DFT results

We ran HSE06 hybrid DFT on rhombohedral TlTaF6 [R-3m, rhombohedral] and found that its magnetic moment per atom is 0.00 μB/atom. When rhombohedral VF3 [R-3c, rhombohedral] is calculated with r2SCAN+U+rVV10, the volume per atom is 12.0 Å3/atom. Experiment gives it a volume of 12.95 Å³/atom (diffraction). We ran DFT (PBE) on Ta3Nb2B6 [Amm2] and found that its E_f is -0.81 eV atom⁻¹. When monoclinic PbAu2S2 [C2/c, monoclinic] is calculated with optB86b-vdW, the density ρ is 9.11 g/cm^3 and the signed distance to the hull of all other phases (positive above) is 25 meV per atom. When monoclinic NaCaVF5 [C2/m, monoclinic] is calculated with r2SCAN+U, the computed electronic band gap is 2.54 eV. When tetragonal MoBe12 [I4/mmm, tetragonal] is calculated with r2SCAN meta-GGA, the magnetic moment per atom is 0.00 μB/atom. When BaLa3PS4 [Cmc21] is calculated with DFT (PBE), the volume per atom is 29.3 Å3/atom. We ran r2SCAN meta-GGA on orthorhombic KPF6 [Cmc21, orthorhombic] and found that its computed smallest direct band-gap energy E_g,dir is 8.65 eV. When rhombohedral BiCuS2 [R-3m, rhombohedral] is calculated with HSE06 hybrid DFT, the computed electronic band gap is 1.07 eV. Experiment gives BiCuS2 (Pnma) a band gap of 1.65 eV (approximate value). When hexagonal MgPb5 [P-6m2, hexagonal] is calculated with r2SCAN meta-GGA, the volume per atom is 29.8 Å3/atom. When orthorhombic Zr3TiCdAl2 [Pmmm, orthorhombic] is calculated with r2SCAN meta-GGA, the volume per atom is 19.4 Å3/atom. When wilkmanite (Ni3Se4) is calculated with r2SCAN+rVV10, the ratio of Se(p) PDOS to total DOS at E_F is 58 %. When cubic SrI2 [Fm-3m, cubic] is calculated with r2SCAN+rVV10, the E_f is -1.89 eV atom⁻¹. In the lab, SrI2 (Pbca) shows a formation enthalpy of -1.928 eV/atom (298 K). We ran DFT (PBEsol) on trigonal LiV4S8 [P-3m1, trigonal] and found that its magnetic moment per atom is 0.00 μB/atom. When cubic PmMgZn4 [F-43m, cubic] is calculated with r2SCAN meta-GGA (remark: 4f moments left out), the magnetic moment per atom is 0.00 μB/atom. We ran r2SCAN meta-GGA on KAgPO4 [Pccm] and found that its density ρ is 3.30 g/cm^3, its signed distance to the hull of all other phases (positive above) is 35 meV per atom and its cohesive energy (E_coh) is 4.42 eV atom⁻¹. We ran DFT (PBEsol) on trigonal SrRh2Bi2 [P3221, trigonal] and found that its density ρ is 9.08 g/cm^3 and its total density of states (TDOS) at E_F is 0.225 per eV per atom. We ran HSEsol on rhombohedral Li3BiO3 [R-3, rhombohedral] and found that its computed electronic band gap is 3.75 eV. When triclinic FeThI5Br [P1, triclinic] is calculated with r2SCAN+U+rVV10, the computed smallest direct band-gap energy E_g,dir is 2.69 eV. We ran r2SCAN meta-GGA on CuAlS2 [P3m1] and found that its shear elastic modulus is 39 GPa and its elastic modulus is 104 GPa. We ran HSE06 hybrid DFT on cubic ZnMoO4 [P-43m, cubic] and found that its computed electronic band gap is 5.20 eV. Experiment gives ZnMoO4 (P2/c) a band gap of 3.17 eV (powder, diffuse reflectance). We ran r2SCAN meta-GGA on trigonal MgNi2Sn2 [P-3m1, trigonal] and found that its volume per atom is 17.2 Å3/atom. We ran r2SCAN meta-GGA on Ru2Ge3 [P-4c2] and found that its E_f is -0.32 eV atom⁻¹. When triclinic RbSbS2 [P-1, triclinic] is calculated with HSE06 hybrid DFT, the computed electronic band gap is 2.69 eV.